Computed values

RPBE predicts that CuSiN2 (No. 122) (at 2.5 GPa) (remark: doubtful) has a mean density of states in a window of roughly ±0.2 eV centred on E_F of 0.508 states/eV per atom and a spin polarization near the Fermi level of -21.02 %.

r2SCAN+rVV10 gives NbMoS3Se (No. 156) (remark: doubtful: it includes the strain energy of another functional's geometry) a formation energy from the elements of -1.05 eV atom⁻¹.

PBEsol gives AgIn (No. 156) ([0001] axis strained uniaxially by +0.8%) (remark: doubtful) a mean density of states in a window of roughly ±0.2 eV centred on E_F of 0.313 states/eV per atom.

revTPSS gives BiIn2SbTe6 (No. 160) a computed VBM–CBM gap of 0.00 eV.

PBEsol gives stannite Cu2ZnGeSe4 (No. 121) (at 4 GPa) an average volume per atom of 20.4 Å^3/atom. As measured, Cu2ZnGeSe4 (I-42m) at ambient pressure has a volume of 21.73 Å³/atom (diffraction).

LAK predicts that YScN2 (No. 123) has a directional harmonic mean hole mass ⟨1/m_h*⟩⁻¹ of 0.379 mₑ.

PBEsol predicts that CdZn2S3 (P3m1) (on the lattice of MgZn2S3) has a mean nearest-neighbour distance of 2.322 angstrom and an average Cd-site bond length (4 nearest neighbors) of 2.457 angstrom.

HSE06@PBE gives Cd2Zn6S7Se (P3m1) a computed VBM–CBM gap of 2.37 eV.

PBE predicts that V5Ge3 (No. 140) has a crystallographic density D_x of 7.034 g/cm³, a mean nearest-neighbour distance of 2.501 angstrom, a cell length a of 9.587 angstrom, a unit-cell parameter c of 4.856 angstrom and a V-site bond distance averaged over the first neighbor shell of 2.706 angstrom. Experimentally, it has a = 9.55, c = 4.83 Å (W5Si3 type).

MACE-MPA-0 (machine-learned potential) predicts that RuFeSe4 (No. 10) (remark: without LO-TO splitting) has a highest optical phonon frequency at Γ of 233 cm⁻¹.

PET-OMat-S+D3(BJ) (machine-learned potential) predicts that ScHS2 (No. 36) has an average volume per atom of 19.0 Å^3/atom.

PBE0 predicts that rock-salt RbCl (No. 225) (at 1.5 GPa) has a computed E_g (direct) of 7.252 eV. In the lab, RbCl (rocksalt, Fm-3m) at ambient pressure shows a band gap of 8.2 eV (80 K, direct, Γ15(3/2)-Γ1 interband threshold, optical absorption).

PBE predicts that beta-Si3N4 (No. 176) has a formation energy from the elements of -1.10 eV atom⁻¹. Experimentally, it has a formation enthalpy of -828 kJ/mol (powder, 298.15 K, fluorine combustion calorimetry).

PBE+D3(BJ) gives HfTiCl8 (P2) (-1.5% uniaxial strain along [001]) (remark: without LO-TO splitting) a highest optical phonon frequency at Γ of 440 cm⁻¹.

PBE predicts that Cu2HgSiSe4 (I-4) (-0.8% biaxial strain in the (001) plane) has an average volume per atom of 23.2 Å^3/atom.

LAK predicts that cubic perovskite KNbO3 (biaxial ε_∥ = +0.75%, (001) plane) has a computed VBM–CBM gap of 1.92 eV.

PBE+D3(BJ) gives SrBiS2F (No. 129) (remark: without LO-TO splitting) a highest optical phonon frequency at Γ of 372 cm⁻¹.

r2SCAN gives Ca2AuN (No. 225) a directional harmonic mean hole mass ⟨1/m_h*⟩⁻¹ of 0.255 mₑ.

PET-MAD-S 1.6+D3(BJ) (machine-learned potential) gives Al4TeSeS2 (No. 156) an average volume per atom of 24.8 Å^3/atom.

SevenNet-l3i5 (machine-learned potential) gives CdHg3Te4 (No. 215) a longitudinal sound velocity v_l (polycrystalline) of 2.686 km s⁻¹, a polycrystalline transverse sound velocity of 1.322 km s⁻¹ and a Debye temperature from elastic constants of 132.8 K.

PBEsol gives BaCaO2 (No. 187) a conduction-band effective mass of 0.61 mₑ.

GW (G₀W₀@PBEsol) gives InAl3N4 (No. 156) (cell parameters taken from GaAl3N4) a computed VBM–CBM gap of 2.89 eV.

GFN1-xTB (tight binding) predicts that TiSi3C4 (No. 156) ([11-20] axis strained uniaxially by -1.5%) has a computed E_g (direct) of 0.838 eV.

PW91 predicts that VGe2 (No. 62) (remark: doubtful: it includes the strain energy of another functional's geometry) has a formation energy from the elements of -0.10 eV atom⁻¹.

r2SCAN predicts that Co3PdB2 (No. 42) ([001] axis strained uniaxially by +3%) has a net magnetic moment μ of 0.72 Bohr magnetons per atom.

PBEsol gives FeCoNi2 (No. 25) a cell length a of 3.475 angstrom, a b-axis lattice constant of 3.507 angstrom, a unit-cell parameter c of 10.40 angstrom, a crystallographic density D_x of 9.119 g/cm³, a mean nearest-neighbour distance of 2.445 angstrom and a minimum first-shell distance around Ni of 2.448 angstrom.

PBE+D3(BJ) predicts that Hf2SSeTe2 (No. 156) has a mean density of states in a window of roughly ±0.4 eV centred on E_F of 0.227 states/eV per atom.

LDA gives Te-I (biaxial ε_∥ = +1.5%, (0001) plane) (remark: doubtful: the gap is so narrow that the bands may be crossed or inverted) a computed E_g (direct) of 0.047 eV. In the lab, unstrained Te (P3121) shows a band gap of 0.33 eV (0 K).

SCAN gives PtCu2 (No. 164) (biaxial ε_∥ = +1%, (0001) plane) a mean density of states in a window of roughly ±0.2 eV centred on E_F of 0.360 states/eV per atom and an average electron speed at the Fermi level of 8.386 10⁵ m/s.

PBEsol predicts that a 2D form of W2MoS5Se (-1% uniaxial strain along the shortest lattice vector) has a transverse in-plane strain ε_trans of 0.215 %.

LDA gives alpha-Ti (ε = +1.5% along [1-100], all other strain components zero) a computed VBM–CBM gap of 0.00 eV. Experimentally, unstrained Ti (P63/mmc) has a band gap of 0 eV (a metal, no gap).

optB88-vdW gives rock-salt NaF an average volume per atom of 12.6 Å^3/atom. Experiment gives it a volume of 12.44 Å³/atom (303 K, diffraction).